1. Cl3 F3 Rb1 V1 [P1, #1], non-spin-polarized: r2SCAN+rVV10 theoretical band gap 1.32 eV
2. Bi1 Br2 Cl1 [Pnma, #62]: r2SCAN+rVV10, averaged at 300 K mean hole mass 2.46 mₑ
3. Ge1 Pb1 S2 [Pmc2$_{1}$, #26]: r2SCAN+rVV10 energy of formation -0.48 eV per atom
4. orthorhombic Cu$_{2}$ZnSiSe$_{4}$: Boltzmann equation in r2SCAN share of the lattice thermal conductivity that is tunnelling between modes at 300 K by the Boltzmann equation in r2SCAN 3 %, mean lattice thermal conductivity in r2SCAN at 300 K 4.9 W/(m K), ratio of the best direction's lattice thermal conductivity to the worst's at 300 K by the Boltzmann equation in r2SCAN 1.26, lattice thermal conductivity in its worst direction at 300 K by the Boltzmann equation in r2SCAN 4.31 W/(m K), mean width of the phonons, as a share of their frequency, at 300 K by the Boltzmann equation in r2SCAN 2.1 %
5. Ba1 O8 Tl2 W2 [R-3m, #166]: r²SCAN net moment 0.00 μB per atom
6. Bi1 I1 O1 [I4/mmm, #139]: r2SCAN+rVV10 volume 27.2 Å³ per atom [experimental value: Bi1 I1 O1 (P4/nmm): volume 24.16 Å³/atom (diffraction)]
7. Hg4BClF3 [Pm]: r2SCAN+rVV10, for the best-conducting or the mean polarisation energy of the lowest plasmon for the best-conducting or the mean polarisation 4.95 eV
8. Cd1 Pd3 [I4/mmm, #139]: r²SCAN volume 15.9 Å³ per atom
9. antiperovskite Lu$_{3}$InN [Pm-3m, #221]: phonons alone in PBEsol, at 300 K mean free path of electrons at 300 K 10.6 nm
10. CsKNa2Te2 [P4mm]: HSE06 theoretical least direct gap 2.80 eV
11. In1 S2 Zr1 [R3m, #160], compare: mixture: LDA volume in LDA 20.72 Å³ per atom, formation energy in LDA -1.217 eV per atom
12. Al1 Li1 S2 [I-42d, #122]: time-dependent LDA main peak of electron energy loss by TDDFT 17.7 eV
13. Cl2 Sr1 [Pnma, #62]: r2SCAN+rVV10 density 2.99 g/cm³, energy above competing phases 32 meV/atom, cohesive energy 4.42 eV/atom [experimental value: Cl2 Sr1 (Fm-3m): cohesive energy 4.23 eV per atom (heats of formation); Cl2 Sr1 (cubic, Fm-3m): density 3.05 g/cm³]
14. Al1 O4 Sb1 [Cmmm, #65]: r²SCAN energy of formation -2.31 eV per atom
15. Cs3Sc3Zr2S10 [Cm]: r2SCAN+rVV10 static permittivity 15.2
16. Sm2Bi2Si3O12 [I213]: r2SCAN, of the electrons alone, at long wavelengths refractive index 1.904, birefringence 0.000
17. Cs2SiB4O9 [C2]: HSE06 theoretical band gap 6.43 eV
18. Ba3 Ga2 Se6 [C2/c, #15]: r2SCAN+rVV10 net moment 0.00 μB per atom
19. Au1 H8 K4 Pd1 [C2/m, #12]: r2SCAN+rVV10 volume 18.3 Å³ per atom
20. PtCdBi [F-43m]: r²SCAN volume 23.5 Å³ per atom
21. K2SiAs2 [Ibam]: HSE06 theoretical band gap 1.70 eV
22. Al2 In2 O10 Si3 [Fdd2, #43]: r2SCAN+rVV10 density 3.23 g/cm³, energy above competing phases 88 meV/atom, cohesive energy 6.00 eV/atom
23. Be1 Cu2 Zn1 [Fm-3m, #225]: r²SCAN energy of formation -0.05 eV per atom
24. B4 N3 Ti5 [P-3m1, #164]: r²SCAN density 4.99 g/cm³, cohesive energy 6.71 eV/atom, states at Fermi level 0.37 per eV per atom
25. LaVGe3 [P63/mmc]: r2SCAN+rVV10 energy of formation -0.67 eV per atom
26. aragonite-type SrCO$_{3}$: r²SCAN density 3.80 g/cm³, energy above competing phases -455 meV/atom, cohesive energy 6.05 eV/atom [experimental value: density 3.75 g/cm³ (strontianite, given as specific gravity)]
27. Pb1 Se4 Ta2 [R3m, #160]: r²SCAN (remark: the magnetic order is undecided) net moment 0.06 μB per atom
28. Rb$_{2}$O$_{2}$·2H$_{2}$O [Immm, #71]: the Bethe-Salpeter equation (on r2SCAN's bands) binding energy of the lowest singlet exciton by the Bethe-Salpeter equation 2.704 eV, height of the first bright exciton above the lowest singlet 391 meV, total oscillator strength of the first bright exciton 0.43 per nm³, best-polarised oscillator strength of the first bright exciton 1.3 per nm³, splitting between the lowest singlet and triplet excitons 1071.9 meV
29. Ca1 Li1 N2 Y1 [P3m1, #156]: r2SCAN+rVV10 hydrostatic piezoelectric coefficient 0.9 pC/N, least principal strain coefficient in a field along the polar axis -1.4 pC/N, largest piezoelectric shear coefficient 27.1 pC/N, largest coupling of a shear thickness vibration 12.5 %
30. As1 Ca1 Pt1 [P-6m2, #187]: r²SCAN energy of formation -1.14 eV per atom
31. α-Cs2MoO4 [Pnma]: HSE06 theoretical least direct gap 6.19 eV
32. Ca1 Mg2 P2 [P-3m1, #164]: an optimally tuned hybrid theoretical band gap 2.36 eV